CaPd<sub>4</sub>Si<sub>2</sub>(111) slab in P4<sub>2</sub>/mnm by r2SCAN meta-GGA => surface energy 1.41 J/m²
TaVGeC in P6<sub>3</sub>mc by r2SCAN meta-GGA => density 10.12 g/cm³, energy above competing phases 22 meV/atom, cohesive energy 6.55 eV/atom, states at Fermi level 0.38 per eV per atom
RbCu<sub>7</sub>Sb<sub>8</sub>F<sub>48</sub> in Fm-3m, no spin by r2SCAN meta-GGA => formation energy -2.22 eV per atom
PrCrThN3 in Imm2 by r2SCAN+rVV10 (remark: 4f moments left out) => magnetic moment 0.00 μB per atom
Ti2PtN in Cmcm by r2SCAN meta-GGA => magnetic moment 0.00 μB per atom
B19 WIr by r2SCAN meta-GGA => adsorption energy of H2O by r2SCAN -0.47 eV, adsorption energy of NH3 by r2SCAN -0.92 eV, adsorption energy of H2O less that of NH3 by r2SCAN 0.448 eV
MnNi<sub>3</sub>Ga in Cmmm by r2SCAN meta-GGA => bulk modulus 175 GPa
Ca<sub>7</sub>Mg<sub>24</sub>InO<sub>32</sub> in Fmmm by r2SCAN0 => formation energy -2.87 eV per atom
Mg<sub>2</sub>Cu in Fddd by r2SCAN meta-GGA => density 3.50 g/cm³, energy above competing phases -32 meV/atom, cohesive energy 2.53 eV/atom, states at Fermi level 0.28 per eV per atom
NbO in Pm-3m, (310) surface by r2SCAN meta-GGA => work function 3.33 eV
ScZr6N8 in Fm-3m, (100) surface by the study of adsorption in HSE06+D4 (starting from r2SCAN's structures) => adsorption energy of H by HSE06+D4 -0.89 eV
chalcopyrite CdSnSb<sub>2</sub>(112) slab by r2SCAN+rVV10 => surface energy 0.61 J/m²
Cs<sub>2</sub>MgCl<sub>4</sub> in I4/mmm by PBE0 => volume 31.8 Å³ per atom; vs measured: Cs2MgCl4 (Pnma): volume 34.72 Å³/atom (diffraction)
PrPdIn<sub>5</sub>(112) slab in P4/mmm by r2SCAN meta-GGA => adsorption energy of whole H2S in r2SCAN -0.60 eV
PbCd<sub>7</sub>Be<sub>8</sub>O<sub>16</sub> in I-4 by r2SCANh => calculated band gap with spin-orbit coupling 1.69 eV, density 6.55 g/cm³, energy above competing phases 148 meV/atom
La<sub>3</sub>GaSe<sub>2</sub> in Fddd by r2SCAN+rVV10 => shear modulus 32 GPa, Young's modulus 82 GPa